Simulation summary

Crystal, Space group, Functional, Result, expt.
orthorhombic ScMoB2, "Amm2, orthorhombic", SevenNet-l3i5 (machine-learned potential), polycrystalline shear modulus in the Voigt-Reuss-Hill approximation 105.6 GPa; Young's modulus (Voigt–Reuss–Hill average) 259.4 GPa; Poisson's ratio ν_H in the Hill approximation 0.228; v_L (polycrystal) 7.152 km/s; transverse wave speed c_T in a polycrystalline solid 4.244 km/s; Debye temperature (elastic) 619.8 K, -
NaHTe, C2, PET-OMAD-S (machine-learned potential), polycrystalline shear modulus in the Voigt-Reuss-Hill approximation 2.20 GPa; Young's modulus (Voigt–Reuss–Hill average) 6.11 GPa; Poisson's ratio ν_H in the Hill approximation 0.386; v_L (polycrystal) 2.051 km/s; transverse wave speed c_T in a polycrystalline solid 0.883 km/s; Debye temperature (elastic) 95.92 K, -
W3Pd, Pm-3n, PET-OMat-S (machine-learned potential), polycrystalline shear modulus in the Voigt-Reuss-Hill approximation 50.02 GPa; Young's modulus (Voigt–Reuss–Hill average) 141.0 GPa; C11 498.7 GPa; C12 139.8 GPa; C44 12.90 GPa; Poisson's ratio ν_H in the Hill approximation 0.409, -
tetragonal ZrTiZn, "I4mm, tetragonal", PET-OMat-S (machine-learned potential), polycrystalline shear modulus in the Voigt-Reuss-Hill approximation 45.79 GPa; Young's modulus (Voigt–Reuss–Hill average) 118.7 GPa; C11 146.8 GPa; C12 62.25 GPa; C13 82.13 GPa; C33 127.9 GPa, -
alpha-CuInSe2, -, PBEsol, polycrystalline shear modulus in the Voigt-Reuss-Hill approximation 22.49 GPa; Young's modulus (Voigt–Reuss–Hill average) 60.29 GPa; C11 80.49 GPa; C12 53.98 GPa; C13 54.11 GPa; C33 81.28 GPa, "shear modulus = 21.81 GPa (polycrystal, 295 K, from pulse-echo speeds of sound), Young's modulus = 68.8 GPa (chalcopyrite, ultrasound)"
trigonal In2Al4AsSb5, "P3m1, trigonal", PBEsol, polycrystalline shear modulus in the Voigt-Reuss-Hill approximation 25.56 GPa; Young's modulus (Voigt–Reuss–Hill average) 65.72 GPa; C11 88.35 GPa; C12 35.21 GPa; C13 28.50 GPa; C33 98.80 GPa, -
tetragonal LaLuS2, "P4/mmm, tetragonal", MACE-MPA-0 (machine-learned potential), polycrystalline shear modulus in the Voigt-Reuss-Hill approximation 43.17 GPa; Young's modulus (Voigt–Reuss–Hill average) 111.9 GPa; C11 147.7 GPa; C12 100.3 GPa; C13 28.87 GPa; C33 210.6 GPa, -
cubic KBaP, "F-43m, cubic", PBEsol, polycrystalline shear modulus in the Voigt-Reuss-Hill approximation 12.41 GPa; Young's modulus (Voigt–Reuss–Hill average) 32.23 GPa; C11 50.47 GPa; C12 14.83 GPa; C44 9.70 GPa, -
tetragonal MnZn6CoN2, "I4/mmm, tetragonal", PET-OMat-S (machine-learned potential), polycrystalline shear modulus in the Voigt-Reuss-Hill approximation 22.12 GPa; Young's modulus (Voigt–Reuss–Hill average) 60.81 GPa; highest Gamma-point phonon wavenumber of the calculated cell 630.6 cm^-1; Poisson's ratio ν_H in the Hill approximation 0.375, -
orthorhombic NiSi, "Pmmn, orthorhombic", PET-OMAD-S (machine-learned potential), polycrystalline shear modulus in the Voigt-Reuss-Hill approximation 68.22 GPa; Young's modulus (Voigt–Reuss–Hill average) 181.7 GPa; Poisson's ratio ν_H in the Hill approximation 0.332; v_L (polycrystal) 6.520 km/s; transverse wave speed c_T in a polycrystalline solid 3.272 km/s; Debye temperature (elastic) 486.8 K, "NiSi (Pnma): Young's modulus = 132 GPa (average for polycrystalline thin film), Debye temperature = 497 K (single crystal, calorimetric, T^3 term of the low-temperature specific heat)"
tetragonal MoNi6Zn, "P4/mmm, tetragonal", HSE06, polycrystalline shear modulus in the Voigt-Reuss-Hill approximation 104.0 GPa; Young's modulus (Voigt–Reuss–Hill average) 268.1 GPa; C11 310.0 GPa; C12 169.9 GPa; C13 162.0 GPa; C33 294.8 GPa, -
orthorhombic YInO3, "Pna2_1, orthorhombic", MACE-MPA-0 (machine-learned potential), polycrystalline shear modulus in the Voigt-Reuss-Hill approximation 56.16 GPa; Young's modulus (Voigt–Reuss–Hill average) 148.4 GPa; Poisson's ratio ν_H in the Hill approximation 0.321; v_L (polycrystal) 5.873 km/s; transverse wave speed c_T in a polycrystalline solid 3.013 km/s; Debye temperature (elastic) 421.8 K, -